Simulation summary

compound & space group & theory & result & experimental value \\
\hline
La$_{4}$CTe$_{4}$ & P$\bar{4}$3m & r²SCAN+rVV10 & volume 31.9 Å^3/atom & - \\
titanium nitride & P6$_{3}$/mmc & r2SCAN meta-GGA & volume 9.5 Å^3/atom & TiN (Fm-3m): volume 9.49 Å³/atom (diffraction) \\
In$_{3}$GaSn & P2$_{1}$/m & r2SCAN meta-GGA & magnetic moment per atom 0.00 Bohr magnetons per atom & - \\
BaPt2 & P6/mmm & r2SCAN meta-GGA & flat-surface absorptance averaged over the solar spectrum 54 %; plasmonic FOM (−Re ε/Im ε) at 633 nm 0.00; reflectance at 633 nm 48 %; visible light transmission (VLT) at 10 nm film thickness 24 % & - \\